{"compound": "T-YTaO4", "space_group": "I41/a", "system": "(101) surface", "method": "r²SCAN", "specific surface energy [J/m²]": 1.19}
{"compound": "AgHgCdTe3", "space_group": "P-1", "method": "r2SCAN+rVV10", "volumetric mass density [g/cm^3]": 7.41, "atomisation energy per atom [eV per atom]": 2.33}
{"compound": "orthorhombic Ga₂Cu₂Ca₂Ba₂O₆SeS", "space_group": "Pmma", "method": "HSE06+D3", "mean atomic volume [Å³ per atom]": 14.3}
{"compound": "KCrP", "space_group": "P4/nmm", "method": "r2SCAN+rVV10", "ΔEf [eV per atom]": -0.46}
{"compound": "(011̄1) trigonal In₃Pt₂ surface", "space_group": "P3̄m1", "method": "the study of adsorption in HSE06+D4 (starting from r2SCAN's structures)", "H adsorption energy (HSE06+D4) [eV]": -0.06, "S adsorption energy (HSE06+D4) [eV]": -0.58, "HSE06-D4 adsorption energy of H relative to that of S [eV]": 0.52}
{"compound": "triclinic B₄As₄S₇", "space_group": "P1̄", "method": "r2SCAN+rVV10", "net magnetic moment μ [μB/atom]": 0.00}
{"compound": "trigonal potassium tetratungstate (K₂W₄O₁₃)", "space_group": "P3̄", "method": "HSE", "computed lowest direct bandgap [eV]": 3.83}
{"compound": "tetragonal AlPt₄Mn₃", "space_group": "P4/mmm", "method": "r²SCAN", "largest local moment [μ_B]": 4.06, "magnetization [T]": 0.44, "spin polarization ratio at the Fermi energy (absolute value) [%]": 10, "min(E_non-FM) − EFM [meV per magnetic atom]": -95}
{"compound": "MgIn4ON4", "space_group": "Pmc21", "method": "r2SCAN+rVV10", "net magnetic moment μ [μB/atom]": 0.00}
{"compound": "P-phase sodium niobium oxide", "method": "HSE06+D3", "mean atomic volume [Å³ per atom]": 11.4, "measured": "volume 11.89 Å³/atom (diffraction)"}
{"compound": "LiSbS2", "space_group": "Pnma", "method": "r2SCAN+D4", "bulk modulus K [GPa]": 35}
{"compound": "GaAl3As4", "space_group": "P-43m", "system": "Hf on Al's site", "method": "the study of a defect in HSE06 (with r2SCAN+rVV10's lattice and size correction)", "Hf donor level below the conduction band minimum (HSE06) [eV]": 0.32, "HSE06 depth of the defect's deepest level from the nearer band edge [eV]": 0.32}